Task: estimate the GLLB-SC result for NiAs-type MgTe in P6_3/mmc.
Answer: calculated band gap E_g 2.36 eV
In experiments on MgTe (phase not stated), the band gap is 3.49 eV.

Task: estimate the GW (G0W0 from r2SCAN) result for HfGe4SiN8 in R3m.
Answer: calculated band gap E_g 2.64 eV

Q: What does r2SCAN give for Na2CdThTe4 in P2/m?
A: The calculated min. direct gap is 1.448 eV.

Task: estimate the HSEsol result for TiAlTa2C4 in P2/m.
Answer: mean atomic volume 10.3 Å³ per atom

Task: estimate the mBEEF result for Ba2Ag8ZnHg in P-6m2.
Answer: mean atomic volume 23.1 Å³ per atom

Q: What does PBEsol give for B2 ScRu in Pm-3m?
A: The lattice constant a is 3.167 Å, the crystallographic density D_x is 7.634 g/cm³, the mean NN distance is 2.743 Å and the avg. distance from Ru to its 8 NNs is 2.743 Å.
When it is measured, a = 3.203 Å (CsCl type) and the density is 7.4 g/cm³ (B2).

Q: What does vdW-DF-cx give for ZrGeO4 in Cmmm (at p = 2 GPa)?
A: The calculated min. direct gap is 1.162 eV.

Q: What does r2SCAN give for Ag3TiF7 in R3m (+2% uniaxial strain along [11-20], other dimensions held)?
A: The E_strained − E_unstrained is 1.389 meV atom⁻¹ and the σ_uniaxial (tensile > 0) is 1.605 GPa.

Q: What does r2SCAN give for Be2Cd3Se5 in R3m (using the Be2Zn3Se5 cell parameters)?
A: The calculated min. direct gap is 1.843 eV.

Task: estimate the vdW-DF-cx result for Hf2Ru6C in Fm-3m.
Answer: density of electronic states g(E) within roughly 0.2 eV on either side of the Fermi level 0.984 states/eV per atom

Task: estimate the AM05 result for cubic CaZrF6 in Fm-3m (+0.8% equibiaxial strain in (001)).
Answer: calculated min. direct gap 6.906 eV

Task: estimate the HISS result for BaSrCdB2O6 in Cm.
Answer: bulk elastic modulus 96 GPa

Task: estimate the r2SCAN+D3(BJ) result for In3GaTe2Se2 in R3m (under +1.5% shear between [1-100] and [11-20]).
Answer: lowest optical-branch frequency at the BZ center (negative for an imaginary mode) 17.15 cm^-1

Q: What does GAM give for Si2Ge3C in Cm?
A: The mean atomic volume is 18.1 Å³ per atom.

Task: estimate the DD-RSH-CAM result for α-Bi2O3 (at p = 5 GPa).
Answer: calculated min. direct gap 3.770 eV
When Bi2O3 (β, tetragonal, P-421c) at ambient pressure is measured, the band gap is 2.58 eV.

Task: estimate the r2SCAN result for HfSiO4 in I4_1/amd (-1.5% equibiaxial strain in (001)) (remark: without LO-TO splitting).
Answer: maximum zone-center phonon frequency (no LO-TO splitting) 1048 cm^-1
In experiments on unstrained HfSiO4 (I41/amd), the highest zone-centre phonon is 1022 cm⁻¹ (powder, Raman spectroscopy).

Task: estimate the PBEsol result for Co3PdSi4 in R3.
Answer: density of electronic states g(E) within roughly 0.2 eV on either side of the Fermi level 0.433 states/eV per atom, G_Hill 93.13 GPa, E_Hill 245.2 GPa, C11 348.8 GPa, C12 155.0 GPa and C13 158.2 GPa

Task: estimate the r2SCAN result for SrMgAu2Ga2 in P-3m1.
Answer: lattice constant a 4.454 Å, lattice parameter c 7.486 Å, crystallographic density D_x 8.334 g/cm³ and mean NN distance 2.773 Å

Q: What does PBEsol give for B3PAsSb in Cm?
A: The calculated min. direct gap is 0.951 eV.

Task: estimate the RPA@r2SCAN result for YAl2S3 in P-3m1 (remark: doubtful: it includes the strain energy of another functional's geometry).
Answer: formation energy per atom -1.18 eV atom⁻¹

Q: What does SCAN give for NaIrS2 in R-3m (remark: doubtful: it includes the strain energy of another functional's geometry)?
A: The formation energy per atom is -0.87 eV atom⁻¹.

Q: What does PBEsol give for RhCu4 in I4/m?
A: The formation energy per atom is 0.04 eV atom⁻¹.

Task: estimate the AM05 result for Li3Ag2AuAt6 in P31m (remark: doubtful: it includes the strain energy of another functional's geometry).
Answer: formation energy per atom -0.66 eV atom⁻¹

Q: What does PBEsol give for Ba2SrCaCu in P4/mmm?
A: The bulk elastic modulus is 16 GPa.